Within evGW0@r2SCAN, ScNbO<sub>4</sub> (scandium orthoniobate) (space group P-4m2, No. 115) (at the lattice parameters of YNbO<sub>4</sub>) is found to have a computed band-gap energy of 3.18 eV. In the lab, unstrained ScNbO4 (monoclinic wolframite-type, P2/c) shows a band gap of 4.8 eV (powder, UV-vis diffuse reflectance).

chalcopyrite silver aluminum diselenide (space group I-42d, No. 122) (-1.6% [110] uniaxial strain) was studied in DFT (PBEsol), where its computed band-gap energy equals 1.09 eV. As measured, unstrained AgAlSe2 (chalcopyrite, I-42d) has a band gap of 2.55 eV.

Within MS1, Y<sub>3</sub>VO<sub>6</sub> (space group R3, No. 146) (remark: doubtful: the run may have ended in a false, metastable or unconverged electronic or spin state) is found to have a computed band-gap energy of 0.00 eV.

V<sub>2</sub>CSn (space group Ama2, No. 40) was studied in DFT (PBEsol), where its computed band-gap energy equals 0.00 eV.

LaTlSe<sub>2</sub> (space group R-3m, No. 166) was studied in HSE06@PBE, where its computed band-gap energy equals 2.22 eV.

FeCoMn (space group Pnma, No. 62) (+1% [010] uniaxial strain) was studied in TM, where its computed band-gap energy equals 0.00 eV.

Within GW (G₀W₀@r2SCAN), KAlTe<sub>2</sub> (space group P4<sub>2</sub>/m, No. 84) (under biaxial strain of +3% in the (001) plane, other dimensions fixed) is found to have a computed band-gap energy of 3.95 eV.

Within DFT (r2SCAN), V<sub>5</sub>C<sub>4</sub>N (space group R-3m, No. 166) is found to have a computed band-gap energy of 0.00 eV.

Within hybrid DFT (HSE06), Sb<sub>2</sub>CuCS<sub>2</sub> (space group P3m1, No. 156) is found to have a computed band-gap energy of 0.00 eV.

Within hybrid DFT (HSE06), CoRu<sub>8</sub> (space group I4/mmm, No. 139) (at the lattice parameters of CoNi<sub>8</sub>) is found to have a computed band-gap energy of 0.00 eV.

CdMnAu<sub>2</sub> (space group Fm-3m, No. 225) was studied in DFT (PBEsol), where its computed band-gap energy equals 0.00 eV.

Within PBEsol0, Bi2S3 (space group P21/m) (on the lattice of Bi2Se3) is found to have a computed band-gap energy of 2.31 eV. In experiments on unstrained Bi2S3 (Pnma), the band gap is 1.3 eV (direct).

Sr<sub>2</sub>Rh<sub>2</sub>Ni (space group Immm, No. 71) was studied in LAK, where its computed band-gap energy equals 0.00 eV.

InAl<sub>3</sub>PAs<sub>3</sub> (space group Pmm2, No. 25) (-2.4% [001] uniaxial strain) was studied in DD-RSH-CAM, where its computed band-gap energy equals 1.99 eV.

Within DFT (PBEsol), Ti3Co5Al4 (space group Pmm2) (+3% biaxial strain in the (010) plane) is found to have a computed band-gap energy of 0.00 eV.

HfSiC2 (space group P3m1) was studied in DFT (PBEsol), where its computed band-gap energy equals 0.78 eV.

Pt<sub>4</sub>NiCu<sub>5</sub> (space group P4/mmm, No. 123) ((001)-plane biaxial strain: +2%) was studied in DFT (PBEsol), where its computed band-gap energy equals 0.00 eV.

Within hybrid DFT (HSE06), Zr<sub>2</sub>PdNi<sub>3</sub>In<sub>2</sub> (space group P-4m2, No. 115) is found to have a computed band-gap energy of 0.00 eV.

CdAsI (space group P21/m) was studied in rev-vdW-DF2, where its computed band-gap energy equals 0.00 eV.

Within hybrid DFT (HSE06), Zr<sub>4</sub>AsP<sub>3</sub> (space group Pm-3m, No. 221) (at the lattice parameters of Am<sub>4</sub>AsP<sub>3</sub>) is found to have a computed band-gap energy of 0.00 eV.

Within hybrid DFT (HSE06), HfAuMn (space group I4mm) (remark: not the ground state) is found to have a computed band-gap energy of 0.00 eV.

BaMnOsO6 (space group P312) (-3% biaxial strain in the (0001) plane) was studied in HSEsol, where its computed band-gap energy equals 0.00 eV.

AgCdSbS<sub>4</sub> (space group I-4, No. 82) was studied in hybrid DFT (HSE06), where its computed band-gap energy equals 2.36 eV.

La<sub>2</sub>Al<sub>2</sub>Pb<sub>3</sub>Ge (space group P3m1, No. 156) (-1.6% [11-20] uniaxial strain) was studied in SG4, where its computed band-gap energy equals 0.00 eV.